Calculated properties

We ran r²SCAN+rVV10 on tetragonal Rb2CdSnTe4 in I-42m and found that its mean atomic volume is 36 Å³/atom.

When orthorhombic Sc2TiO5 in Cmc21 is calculated with HSE06 hybrid DFT, the mean atomic volume is 12 Å³/atom.

When Zr3Ti2Ge3 in P63/mcm is calculated with r2SCAN meta-GGA, the mean atomic volume is 18 Å³/atom.

When MoTcGe2Si2 in P21/c is calculated with r2SCAN meta-GGA, the mean atomic volume is 15 Å³/atom.

We ran GGA-PBEsol on W7Tc5Zn2Si22 in Cmmm and found that its mean atomic volume is 13 Å³/atom.

When double perovskite lanthanum magnesium titanate is calculated with r2SCAN meta-GGA, the mean atomic volume is 12 Å³/atom. In experiments on it, the volume is 12.10 Å³/atom (diffraction).

When chalcopyrite zinc silicon diphosphide is calculated with r²SCAN+rVV10, the mean atomic volume is 19 Å³/atom.

When orthorhombic BaSi2B2O8 in Pnma is calculated with r2SCAN meta-GGA, the mean atomic volume is 12 Å³/atom. When BaSi2B2O8 (Pnma) is measured, the volume is 11.57 Å³/atom (diffraction).

When TiMnSi in P-62m is calculated with r2SCAN meta-GGA, the mean atomic volume is 14 Å³/atom.

When trigonal Al3NbO4(PO4)2 in P31 is calculated with r2SCAN meta-GGA, the mean atomic volume is 14 Å³/atom.

We ran HSEsol on monoclinic Mg16Ge16Sb31H in P2 and found that its mean atomic volume is 30 Å³/atom.

We ran r²SCAN+U on monoclinic Fe2Si2O7 in C2/m and found that its mean atomic volume is 11 Å³/atom.

We ran r2SCAN meta-GGA on cubic MnCu3 in Pm-3m and found that its mean atomic volume is 12 Å³/atom.

When Sr17In2Sn17O36 in Pm is calculated with HSE06+D3, the mean atomic volume is 20 Å³/atom.

We ran HSE06 hybrid DFT on orthorhombic PbCu2O3 in Pmmn and found that its mean atomic volume is 17 Å³/atom.

We ran r2SCAN meta-GGA on rhombohedral LiMn2Si2Te6 in R3 and found that its mean atomic volume is 28 Å³/atom.